formula; space group; system; method; result; measured
K2NiF4-type Ca2SiO4; I4/mmm; Ga substituting for Si, 1 in 5; DFT-HSE06; "theoretical largest energy gap near the Fermi level 6.156 eV; theoretical energy gap between occupied and unoccupied states 0.000 eV"; -
Co12WNb2Ta; P3m1; -; DFT-PBEsol; D(E) averaged from about 0.4 eV below to about 0.4 eV above EF 0.986 states/eV per atom; -
AgAuPdSn; F-43m; -; DFT-r2SCAN; "unit cell dimension a 6.572 Å; crystal density 12.40 g/cc; mean nearest-neighbor separation 2.846 Å; minimum distance between any two atoms 2.846 Å"; -
AlNbTiN; P-6m2; -; r²SCAN+SOC; formation energy per atom -1.08 eV atom⁻¹; -
In2Ni3Se2 shandite; -; Fe incorporated on the Ni sublattice, 1 out of 12; DFT-r2SCAN; "D(E) averaged from about 0.4 eV below to about 0.4 eV above EF 0.427 states/eV per atom; spin polarisation near the Fermi level -11.66 %; M_tot per cell 4.946 μB; max. atomic spin moment ms 2.753 μB"; -
Co9WNb2; P4/mmm; Ta incorporated on the Nb sublattice, 1 out of 8; r²SCAN+SOC; D(E) averaged from about 0.4 eV below to about 0.4 eV above EF 0.788 states/eV per atom; -
delta-GaSe; -; -; MACE-MPA-0+D3(BJ) (machine-learned potential); average volume per atom 24.7 Å³/atom; volume 24.41 Å³/atom (diffraction)
YAuSi; -; (001) film, about 12 Å thick (on the ordered crystal's own axes), with La for the outermost Y; DFT-PBEsol; "mean nearest-neighbor separation 2.704 Å; thickness between the outermost atoms 10.89 Å; separation between a replacement atom and the closest atom in the rest of the thin film 3.052 Å"; -
RuSrPF; P4/nmm; -; rev-vdW-DF2; D(E) averaged from about 0.2 eV below to about 0.2 eV above EF 0.290 states/eV per atom; -
Sb2SeTe2; P-1; I incorporated on the Se sublattice (6-fold site), 1 out of 6; rev-vdW-DF2; theoretical energy gap between occupied and unoccupied states 0.000 eV; -
Ga3NP2; R3; -; HLE17; theoretical energy gap between occupied and unoccupied states 0.000 eV; -
AlGa5N6; C222; neutral F at an interstitial site, 24 atoms/cell; DFT-HSE06; "theoretical largest energy gap near the Fermi level 3.273 eV; theoretical energy gap between occupied and unoccupied states 0.000 eV"; -